First-principles data

[r2SCAN+rVV10] Ba₆NiPd₂ intermetallic (C2/m): elastic tensor component C44 = 5.4 GPa, elastic tensor component C55 = 6.9 GPa, elastic tensor component C66 = 8.4 GPa, elastic tensor component C15 = 2.4 GPa, elastic tensor component C25 = 1.7 GPa, elastic tensor component C35 = 4.8 GPa
[r2SCAN+U] cesium manganese oxide (Cs₃Mn₂O₄) (P2₁/c): E_hull = 0.0 meV per atom, calculated density = 4.89 g/cm^3
[r2SCAN meta-GGA] potassium erbium scandium oxide (K₄Er₃ScO₈) (R-3m): basal-plane hole effective mass = 1.4 m_0, mh* (∥ c) = 7.4 m_0
[r2SCAN+rVV10] C16H16 (P-4n2): V/N = 8.2 Å3/atom; vs measured: volume = 8.43 Å³/atom (35 K, diffraction)
[r2SCAN meta-GGA] ScMg₂In intermetallic (Cmcm): volume-normalized absorption cross section of a small nanosphere in water (400–700 nm) = 17 μm²/μm³, volume-normalized absorption cross section of a small nanosphere in water (700–1350 nm) = 4.4 μm²/μm³
[r2SCAN meta-GGA] potassium yttrium scandium oxide (K₃Y₂ScO₆) (C2/m): E(VB) − E(VB−1) = 0.00 eV
[r2SCAN+rVV10] C₅H₄CdN₁₀ (P-1): E_hull = 318 meV per atom, cohesive energy of the solid = 4.68 eV per atom, calculated density = 2.37 g/cm^3
[r2SCAN meta-GGA] SrY4In5 (P4/mmm): mean net atomic charge of Sr from Bader analysis = 1.27 e, mean net atomic charge of Y from Bader analysis = 1.42 e, mean net atomic charge of In from Bader analysis = -1.39 e
[r2SCAN meta-GGA] LaAu4In3 (R-3m): per-atom electron population of the occupied La(5d) states = 2.1, centroid of the occupied La 5d PDOS (EF = 0) = -2.61 eV, per-atom electron population of the occupied La(4f) states = 0.2, centroid of the occupied La 4f PDOS (EF = 0) = -2.20 eV, per-atom electron population of the occupied Au(5d) states = 9.6, centroid of the occupied Au 5d PDOS (EF = 0) = -4.85 eV
[r2SCAN meta-GGA] RhGeO₄ (Cmmm): color coordinate L* = 50, a* (CIELAB colour) = 4, b* = -3, CIELAB chroma C* = 5
[r2SCAN meta-GGA] SrCa₃Rh₈ intermetallic (R3m): bulk modulus K = 131 GPa
[r2SCAN meta-GGA] V₂Ni₉Ag intermetallic (P4/mmm): ε′(633 nm) = -12, imaginary part of the relative permittivity at 633 nm = 44
[r2SCAN meta-GGA] calcium magnesium titanium oxide (CaMgTi₂O₆) (C2/c): electron mass 11° off the c-axis = 1.7 m_0, electron effective mass at 11° from the normal to the bc plane = 5.7 m_0
[r2SCAN meta-GGA] Zr₃Zn₂Al intermetallic (P4/mmm): Zr-4d N(EF) per eV per Zr atom = 1.07, Zn-3d N(EF) per eV per Zn atom = 0.012, Al-3p N(EF) per eV per Al atom = 0.16
[r2SCAN meta-GGA] VO2F (P1): E_form = -2.61 eV per atom
[r2SCAN meta-GGA] Sc₄AsPSe₂ (P2/m): mean net atomic charge of Sc from Bader analysis = 1.66 e, mean net atomic charge of As from Bader analysis = -1.81 e, mean net atomic charge of P from Bader analysis = -1.94 e, mean net atomic charge of Se from Bader analysis = -1.43 e
[r2SCAN meta-GGA] lithium plutonium hafnium sulfide (LiPuHfS₄) (Imma): principal EFG component Vzz at the Li site = 0.019 ×10²¹ V/m², asymmetry parameter of the electric field gradient at Li = 0.05, absolute value of the nuclear quadrupole coupling constant of lithium = 0.018 MHz, highest ν_NQR(Li) = 0.009 MHz, principal EFG component Vzz at the Hf site = -8.19 ×10²¹ V/m², asymmetry parameter of the electric field gradient at Hf = 0.21
[r2SCAN+U] barium terbium nickel oxide (BaTb₂NiO₅) (Immm): average volume of barium atoms by Bader partitioning = 23.1 Å3, average volume of terbium atoms by Bader partitioning = 13.7 Å3, average volume of nickel atoms by Bader partitioning = 8.5 Å3, average volume of oxygen atoms by Bader partitioning = 13.1 Å3
[r2SCAN meta-GGA] La2Mg4CuAg (Amm2): Im ε_inter at ħω = 0.5 eV = 55, Im ε_inter at ħω = 0.75 eV = 47, Im ε_inter at ħω = 1 eV = 33, Im ε_inter at ħω = 1.25 eV = 31, Im ε_inter at ħω = 1.5 eV = 37, Im ε_inter at ħω = 2 eV = 21
[r2SCAN+rVV10] strontium carbide (SrC) (C2/m): elastic tensor component C44 = 0.6 GPa, elastic tensor component C55 = 7.8 GPa, elastic tensor component C66 = 10.4 GPa, elastic tensor component C15 = -4.1 GPa, elastic tensor component C25 = 3.7 GPa, elastic tensor component C35 = 0.5 GPa
[r2SCAN+U+rVV10] silver copper chloride (AgCuCl₄) (C2/c): E_form = -0.61 eV per atom
[r2SCAN+rVV10] cesium calcium indium selenide (CsCaInSe₃) (Cmcm): E_form = -1.50 eV per atom
[r2SCAN+U+rVV10] indium chromium bromide (InCrBr₃) (P2₁/c): minimum chromium–bromine bond distance d_min = 2.53 Å, minimum indium–bromine bond distance d_min = 3.14 Å
[r2SCAN+SOC] MgGeB₂O₆ (C2/c): valence-band spin splitting = 0.00 meV, valence-band spin-splitting coefficient α = 0.00 eV Å, conduction band spin-splitting energy = 0.00 meV, spin-splitting strength α in the conduction band = 0.00 eV Å
[r2SCAN meta-GGA] Y₂Co₃Ga₄ intermetallic (Fmmm): minimum cobalt–gallium bond distance d_min = 2.43 Å, minimum yttrium–cobalt bond distance d_min = 3.01 Å
[r2SCAN meta-GGA] HfMn12 (C2): Hf-5d N(EF) per eV per Hf atom = 0.54, Mn-3d N(EF) per eV per Mn atom = 0.44
[r2SCAN meta-GGA] X2-Er2SiO5 (C2/c): bulk modulus K = 101 GPa
[r2SCAN+rVV10] PdBi₄ intermetallic (P4/nbm): g(EF) = 0.42 per eV per atom
[r2SCAN meta-GGA] ZrIr₂Cu intermetallic (P4/mmm): minimum iridium–copper bond distance d_min = 2.75 Å, minimum zirconium–iridium bond distance d_min = 2.75 Å
[r2SCAN+rVV10] C5H2F4N2 (P21/c): E(VB) − E(VB−1) = 0.00 eV
[r2SCAN+U] CePO4 (P21/c): V/N = 12.6 Å3/atom; vs measured: volume = 12.48 Å³/atom (diffraction)
[r2SCAN meta-GGA] Pb3O4 (P42/mbc): average volume of lead atoms by Bader partitioning = 23.4 Å3, average volume of oxygen atoms by Bader partitioning = 15.3 Å3